First-principles data

Crystal & Space group & System & experiment & Theory & Calculated minimum vertical band gap [eV] \\
\hline
GeO$_4$Si (010) surface & Cmmm, no. 65 & 12.3 Å slab & - & r²SCAN+rVV10 & 2.932 \\
barium calcium zinc arsenide BaCaZnAs$_2$ & Cmc2$_1$, no. 36 & (110) facet, 8.4 Å slab & - & PBEsol & 1.244 \\
MgCdTe2 & R3m & (11-20) surface, 4.6 Å film & - & r2SCAN & 2.846 \\
Cu2GeS3 & Fdd2 & (010) surface, 11.2 Å film & bulk Cu2GeS3 (Cc): band gap = 1.59 eV (exciton photoluminescence) & HSE06 & 1.579 \\
PbBiO2F & P21/m & (010) surface, 7.7 Å film & - & LDA & 2.863 \\
GaHgSbTe (11$\bar{2}$0) surface & R3m, no. 160 & 4.4 Å slab & - & MS0 & 1.575 \\
strontium indium nitride SrInN & P4/nmm, no. 129 & (100) facet, 3.8 Å slab & - & PBEsol & 0.674 \\
CdHg$_4$S$_2$Se$_3$ (100) surface & I$\bar{4}$m2, no. 119 & 6.4 Å slab & - & HSE06 & 1.479 \\
sodium lithium cobalt hydride Na$_2$LiCoH$_6$ & Fm$\bar{3}$m, no. 225 & (110) facet, 7.4 Å slab & - & PBEsol & 1.560 \\
ScAg2InO4 & P-3m1 & (10-10) surface, 14.0 Å film & - & HSE12s & 2.759 \\
KZn4P3 (potassium zinc phosphide) & R-3m & (11-20) slab, 6.0-Å-thick slab & - & PBEsol & 0.453 \\
lead tin selenide Pb$_3$Sn$_2$Se$_5$ & Immm, no. 71 & (010) facet, 9.1 Å slab & - & HSE06 & 1.029 \\
Sb6S4Te5 & Cm & sheet, 2 layers & - & LDA & 0.532 \\
AgSSeY (100) surface & P2$_1$, no. 4 & 12.5 Å slab & - & N12-SX & 2.485 \\
cesium rubidium bromide CsRb$_4$Br$_5$ & I4/mmm, no. 139 & (110) facet, 13.9 Å slab & - & optB88-vdW & 3.989 \\
indium zirconium selenide In$_2$ZrSe$_3$ & P2$_1$/m, no. 11 & 2D sheet, 1-layer & - & HSE06 & 0.797 \\